Simulation summary

1. ordered BeMg0.5Cd0.5Se2 (space group I-4, tetragonal): DFT (PBEsol) volume 21.3 A^3/atom
2. Ba5Se4Te (space group I4/m): PET-OMat-S+D3(BJ) (machine-learned potential) volume 37.4 A^3/atom
3. Au3As (gold arsenide) (space group Pm-3m, cubic): r2SCAN+D3(BJ) volume 28.8 A^3/atom
4. Mg3VO4 (space group P2/c): HSE06 hybrid DFT volume 9.4 A^3/atom
5. PbCl4 (lead chloride) (space group I-42m, tetragonal): HSE06+D3 volume 34.9 A^3/atom [experiment: PbCl4 (C2/c): volume = 30.40 Å³/atom (150 K, diffraction)]
6. ordered Hf0.5Ti0.5SiC2 (space group P3m1, trigonal): PET-MAD-S 1.6+D3(BJ) (machine-learned potential) volume 12.3 A^3/atom
7. AlB2P3 (space group P3m1), +0.75% uniaxial strain along [0001]: HSE06 hybrid DFT volume 14.4 A^3/atom
8. Zr-Nb compound Zr2Nb (space group Cmcm, orthorhombic): HSEsol volume 20.8 A^3/atom